compound; symmetry; case; measured; theory; remark; result
Al2O3; R-3, No. 148; -; Al2O3 (R-3c): volume = 8.47 Å³/atom (diffraction); PET-OMat-S (machine-learned potential); -; average volume per atom 9.2 Å³/atom
PbGe2C3; P3m1, No. 156; on the lattice of PbSi2C3; -; PET-OMat-S (machine-learned potential); without LO-TO splitting; top zone-centre optical mode 802 cm-1